Computed values

Pb incorporated on the Ta sublattice (Pb<sub>Ta</sub>) in Ta<sub>2</sub>NbIn<sub>2</sub>Se<sub>6</sub> (space group C2) (1 of 6 replaced) was studied in r²SCAN, where its unit-cell parameter a equals 10.71 Å, its unit-cell edge length b equals 6.180 Å and its average distance from the impurity site to the 6 nearest atoms equals 2.876 Å.
In incorporated on the Ag sublattice (In<sub>Ag</sub>) in LaAg<sub>2</sub>Al<sub>2</sub> (space group I4/mmm) (10% In-doped) was studied in r²SCAN, where its unit-cell parameter a equals 4.511 Å, its c-axis length equals 10.66 Å, its average distance from the impurity site to the 4 nearest atoms equals 2.755 Å and its ΔV/V (per-atom volumes) equals 0.882 %.
Within r²SCAN, Mn<sub>2</sub>PtNi<sub>5</sub> (space group Pbam) is found to have a unit-cell parameter a of 5.130 Å, a unit-cell edge length b of 10.26 Å and a c-axis length of 3.617 Å.
Au incorporated on the Ag sublattice (Au<sub>Ag</sub>) in NbMo<sub>5</sub>PtAg (space group Pmm2) (1 of 4 replaced) was studied in r²SCAN, where its unit-cell parameter a equals 5.024 Å, its unit-cell edge length b equals 5.034 Å, its c-axis length equals 5.041 Å, its average distance from the impurity site to the 12 nearest atoms equals 2.828 Å and its ΔV/V (per-atom volumes) equals 0.076 %.
Within r²SCAN, Sn incorporated on the Zr sublattice (Sn<sub>Zr</sub>) in ZrSi<sub>2</sub> (space group C2/c) (1 of 10 replaced) is found to have a unit-cell parameter a of 3.704 Å, a unit-cell edge length b of 15.21 Å, a c-axis length of 3.669 Å, an average distance from the impurity site to the 10 nearest atoms of 2.924 Å and a ΔV/V (per-atom volumes) of 2.793 %.
tetragonal PbVO<sub>3</sub> was studied in r²SCAN, where its unit-cell parameter a equals 3.786 Å. As measured, PbVO3 (P4mm) has a = 3.8, c = 4.67 Å (293 K, diffraction).
Cd4SnS4Se (space group Cm) was studied in PBEsol, where its unit-cell parameter a equals 6.745 Å, its unit-cell edge length b equals 3.894 Å and its c-axis length equals 16.06 Å.
Within r²SCAN, TiNbWAl (space group F-43m) is found to have a unit-cell parameter a of 6.404 Å.
Within r²SCAN, Pt incorporated on the Pd sublattice (Pt<sub>Pd</sub>) in V<sub>5</sub>Pd (space group C2/m) (1 of 4 replaced) is found to have a unit-cell parameter a of 4.363 Å, a unit-cell edge length b of 12.29 Å, a c-axis length of 3.007 Å, an average distance from the impurity site to the 14 nearest atoms of 2.788 Å and a ΔV/V (per-atom volumes) of 0.037 %.
Within r²SCAN, Sn incorporated on the Sb sublattice (Sn<sub>Sb</sub>) (site 6 of 8) in In<sub>2</sub>Ga<sub>3</sub>Al<sub>3</sub>Sb<sub>8</sub> (space group P1) (1 of 16 replaced) is found to have a unit-cell parameter a of 4.408 Å, a unit-cell edge length b of 7.603 Å, a c-axis length of 15.23 Å, an average distance from the impurity site to the 4 nearest atoms of 2.674 Å and a ΔV/V (per-atom volumes) of -0.064 %.
Within r²SCAN, Hf incorporated on the Pd sublattice (Hf<sub>Pd</sub>) in L12 Pd<sub>3</sub>Sn (space group Pm-3m) (1 of 24 replaced) is found to have a unit-cell parameter a of 4.026 Å, an average distance from the impurity site to the 12 nearest atoms of 2.859 Å and a ΔV/V (per-atom volumes) of 1.306 %.
Within HSE06, Mo substituting for Y in A-type Y2O3 (space group P-3m1) (1 in 12) is found to have a unit-cell parameter a of 3.620 Å, a c-axis length of 5.861 Å, an average distance from the impurity site to the 7 nearest atoms of 2.355 Å and a ΔV/V (per-atom volumes) of -0.946 %.
Within r²SCAN+D3(BJ), Sn substituting for Ga (site 1 of 2) in Ga2PbBr6 (space group R3) (1 in 8) is found to have a unit-cell parameter a of 6.971 Å, a c-axis length of 21.79 Å, an average distance from the impurity site to the 4 nearest atoms of 2.699 Å and a ΔV/V (per-atom volumes) of 1.458 %.
Cd<sub>5</sub>HgSeTe<sub>5</sub> (space group P3m1) was studied in r²SCAN, where its unit-cell parameter a equals 4.588 Å and its c-axis length equals 22.52 Å.
Within r²SCAN, Sc incorporated on the Ta sublattice (Sc<sub>Ta</sub>) in TaCo<sub>2</sub>Cu (space group P4/mmm) (1 of 8 replaced) is found to have a unit-cell parameter a of 3.787 Å, a c-axis length of 3.369 Å, an average distance from the impurity site to the 12 nearest atoms of 2.615 Å and a ΔV/V (per-atom volumes) of 0.298 %.
As incorporated on the S sublattice (As<sub>S</sub>) in CsAcS<sub>2</sub> (space group R-3m) (1 of 14 replaced) was studied in r²SCAN, where its unit-cell parameter a equals 4.507 Å, its c-axis length equals 24.34 Å, its average distance from the impurity site to the 3 nearest atoms equals 3.176 Å and its ΔV/V (per-atom volumes) equals 1.122 %.
Within HSE06, Ge incorporated on the S sublattice (Ge<sub>S</sub>) (site 3 of 3) in wurtzite-stannite Cu<sub>2</sub>CdSiS<sub>4</sub> (6.25% Ge-doped) is found to have a unit-cell parameter a of 7.755 Å, a unit-cell edge length b of 6.463 Å, a c-axis length of 6.313 Å, an average distance from the impurity site to the 4 nearest atoms of 2.513 Å and a ΔV/V (per-atom volumes) of 1.446 %.
Sn substituting for Ti in TiS2 (space group I41/amd) (1 in 8) was studied in PBEsol, where its unit-cell parameter a equals 6.895 Å, its c-axis length equals 9.736 Å, its average distance from the impurity site to the 6 nearest atoms equals 2.557 Å and its ΔV/V (per-atom volumes) equals 3.999 %.
Within r²SCAN, MgCu2P2O8 (space group C2) is found to have a unit-cell parameter a of 5.510 Å, a unit-cell edge length b of 9.499 Å and a c-axis length of 6.058 Å.
Within r²SCAN, Mg4CuO5 (space group I4/m) is found to have a unit-cell parameter a of 6.660 Å, a c-axis length of 4.174 Å, a calculated density of 4.318 g/cm3, a ⟨d<sub>NN</sub>⟩ of 2.082 Å and an average distance from Cu to its 6 nearest neighbors of 2.124 Å.
Within r²SCAN, Cl incorporated on the O sublattice (Cl<sub>O</sub>) in LaNiO<sub>2</sub> (space group P4/mmm) (1 of 16 replaced) is found to have a unit-cell parameter a of 3.997 Å, a c-axis length of 3.398 Å, an average distance from the impurity site to the 2 nearest atoms of 2.117 Å and a ΔV/V (per-atom volumes) of 3.294 %.
Sn incorporated on the P sublattice (Sn<sub>P</sub>) (site 2 of 3) in In<sub>4</sub>Al<sub>2</sub>P<sub>3</sub>As<sub>3</sub> (space group Pmm2) (1 of 6 replaced) was studied in r²SCAN, where its unit-cell parameter a equals 4.169 Å, its unit-cell edge length b equals 4.147 Å, its c-axis length equals 17.98 Å, its average distance from the impurity site to the 4 nearest atoms equals 2.696 Å and its ΔV/V (per-atom volumes) equals 3.125 %.
Within r²SCAN, Ga incorporated on the B sublattice (Ga<sub>B</sub>) (next to 5 B and 1 C) in rhombohedral B<sub>13</sub>C<sub>2</sub> (1 of 52 replaced) is found to have a unit-cell parameter a of 5.705 Å, a c-axis length of 12.17 Å, an average distance from the impurity site to the 6 nearest atoms of 2.073 Å and a ΔV/V (per-atom volumes) of 2.211 %.
Fe substituting for Rh (site 4 of 5) in Ru7Rh5 (space group P3m1) (20% Fe) was studied in r²SCAN, where its unit-cell parameter a equals 2.701 Å, its c-axis length equals 25.63 Å, its average distance from the impurity site to the 12 nearest atoms equals 2.664 Å and its ΔV/V (per-atom volumes) equals -0.664 %.
Re substituting for Zr (4-fold site) in Zr3GeO8 (space group I-42m) (8.33% Re) was studied in HSE06, where its unit-cell parameter a equals 4.989 Å, its c-axis length equals 10.43 Å, its average distance from the impurity site to the 4 nearest atoms equals 1.961 Å and its ΔV/V (per-atom volumes) equals -0.750 %.
Ge3Si5C6 (space group Cm) was studied in r²SCAN, where its unit-cell parameter a equals 10.81 Å, its unit-cell edge length b equals 3.198 Å and its c-axis length equals 10.06 Å.
Within r²SCAN, CsSc2F7 (space group Cmmm) is found to have a unit-cell parameter a of 6.513 Å, a unit-cell edge length b of 11.09 Å and a c-axis length of 4.116 Å.
Within r²SCAN, Co incorporated on the Pd sublattice (Co<sub>Pd</sub>) in PdZn<sub>7</sub> (space group Fm-3m) (1 of 4 replaced) is found to have a unit-cell parameter a of 7.603 Å, an average distance from the impurity site to the 12 nearest atoms of 2.628 Å and a ΔV/V (per-atom volumes) of -1.330 %.
Y<sub>6</sub>NiSb<sub>2</sub> (space group P-62m) was studied in PBEsol, where its unit-cell parameter a equals 8.203 Å and its c-axis length equals 3.988 Å.
Mg<sub>3</sub>Rh<sub>2</sub>NiIn<sub>3</sub> (space group P-62m) was studied in r²SCAN, where its unit-cell parameter a equals 7.575 Å and its c-axis length equals 3.148 Å.
Within r²SCAN+D3(BJ), Hf<sub>2</sub>Ti<sub>2</sub>Se<sub>5</sub>Te<sub>3</sub> (space group Pm) is found to have a unit-cell parameter a of 6.461 Å, a unit-cell edge length b of 3.725 Å, a c-axis length of 12.93 Å, a calculated density of 6.566 g/cm3, a ⟨d<sub>NN</sub>⟩ of 2.632 Å and a cell angle beta (conventional cell) of 90.90 °.
P incorporated on the Si sublattice (P<sub>Si</sub>) (site 1 of 2) in keatite (SiO<sub>2</sub>) (space group P4<sub>3</sub>2<sub>1</sub>2) (1 of 12 replaced) was studied in r²SCAN, where its unit-cell parameter a equals 7.484 Å and its average distance from the impurity site to the 4 nearest atoms equals 1.532 Å.